{"compound": "anti-ReO3 tricopper nitride", "system": "neutral Cu monovacancy (V_Cu), 32-atom supercell, N-rich conditions", "method": "DFT (LDA)", "E_form [eV]": 1.03}
{"compound": "CsRbSnIBr5", "space_group": "Imm2", "method": "DFT-PBEsol", "calculated VBM–CBM gap [eV]": 0.77}
{"compound": "SnBiSbTe4", "space_group": "R3m", "system": "isolated sheet, 1 monolayer", "method": "DFT-PBE", "remark": "doubtful", "ionisation energy [eV]": 4.99}
{"compound": "BiSbSeTe2", "space_group": "R3m", "system": "isolated sheet, layer count 3", "method": "HSE06@PBE", "calculated VBM–CBM gap [eV]": 0.49}
{"compound": "(001) rock-salt scandium monosulphide surface", "system": "film 15.4 angstroms in thickness", "method": "DFT-PBE", "workfunction [eV]": 2.95}
{"compound": "TlInBi2", "space_group": "Pmma", "system": "Mg replacing In (Mg_In), dopant: Mg, 25%", "method": "DFT (r2SCAN)", "lattice parameter along the a axis [Å]": 4.947, "lattice parameter b [Å]": 5.029, "lattice parameter c [Å]": 9.941, "mean distance between the dopant and its 12 nearest neighbours [Å]": 3.451, "volume change per atom [%]": -1.765}
{"compound": "copper indium selenide (CuInSe2)", "space_group": "R3m", "system": "(11-20) slab, film 4.1 angstroms in thickness", "method": "DFT (r2SCAN)", "remark": "doubtful: it includes the strain energy of another functional's geometry", "surface formation energy [J/m^2]": 0.28}
{"compound": "ordered Ga1.5Al0.5O3", "space_group": "R3", "system": "Si replacing Ga (Si_Ga) (site 3 of 3), on 1 of 12 sublattice sites", "method": "DFT-PBEsol", "energy of substitution [eV]": 0.09}
{"compound": "TiGeSi", "space_group": "P2/c", "method": "DFT (LDA)", "density of states within about 0.4 eV of the Fermi energy [states/eV per atom]": 0.371}
{"compound": "ordered W0.5Mo0.5", "space_group": "Cmme", "system": "neutral H interstitial defect (H_i), 36-atom supercell, Mo-rich conditions", "method": "DFT-PBEsol", "E_form [eV]": 0.47}
{"compound": "(100) NbWSi4 surface", "space_group": "C2/m", "system": "film 16.1 angstroms in thickness", "method": "DFT-PBEsol", "workfunction [eV]": 4.31}
{"compound": "Mo6AlSi", "space_group": "Pm-3", "system": "As replacing Si (As_Si), on 1 of 4 sublattice sites", "method": "DFT-PBEsol", "density of states within about 0.4 eV of the Fermi energy [states/eV per atom]": 0.489}
{"compound": "MgCdSe2", "space_group": "I-42d", "system": "(110) surface, 17.0 Å film", "method": "DFT-PBE", "ionisation energy [eV]": 6.04}
{"compound": "ordered Ga0.5Al0.5Sb", "space_group": "R3m", "system": "neutral Sb monovacancy (V_Sb) (next to 1 Al and 3 Ga), 28-atom supercell, elemental reference states", "method": "SevenNet-0 (machine-learned potential)", "E_form [eV]": 2.07}
{"compound": "(001) rutile tin(IV) oxide surface", "space_group": "P42/mnm", "system": "film 4.9 angstroms in thickness", "method": "DFT-PBE", "ionisation energy [eV]": 6.23, "experiment": "SnO2 (rutile, P42/mnm): ionisation energy 8.5 eV"}
{"compound": "(110) TaAl surface", "space_group": "P4/mmm", "system": "film 11.9 angstroms in thickness", "method": "DFT-PBE", "remark": "doubtful: it includes the strain energy of another functional's geometry", "surface formation energy [J/m^2]": 2.03}
{"compound": "ordered In0.25Ga0.75Se0.5S0.5", "space_group": "P3m1", "method": "vdW-DF2", "calculated widest gap in the density of states around EF [eV]": 0.847, "calculated HOMO-LUMO gap [eV]": 0.847}
{"compound": "Si5GeP6", "system": "isolated sheet", "method": "DFT-PBEsol", "ionisation energy [eV]": 5.69}
{"compound": "La2MnGa6", "space_group": "Fm-3m", "method": "MACE-MPA-0 (machine-learned potential)", "lowest zone-centre optic mode frequency (negative when imaginary) [cm^-1]": 73.11}
{"compound": "LiNiO6I", "space_group": "P312", "method": "DFT-PBE", "conduction-band effective mass [m_0]": 2.69}
{"compound": "MnCr2S4", "space_group": "I41/amd", "system": "In substituting for Mn, 1 in 4", "method": "DFT-PBE", "remark": "doubtful: the moment doesn't fit the electron count, so bands are partly filled on this k-mesh", "total magnetic moment per cell [μB]": 9.112, "highest spin magnetic moment among all atomic sites [μB]": 4.039}
{"compound": "HfGeO4", "space_group": "Cmmm", "system": "(010) surface, 10.0 Å film", "method": "HSE06@PBE", "EA [eV]": 5.73}
{"compound": "In6As3Sb2P", "space_group": "P31m", "method": "r2SCAN+D3(BJ)", "K0 [GPa]": 53}
{"compound": "LiMnO2", "space_group": "Fddd", "system": "neutral Li vacancy, 32-atom cell", "method": "DFT-PBEsol", "total magnetic moment per cell [μB]": 1, "highest spin magnetic moment among all atomic sites [μB]": 3.452}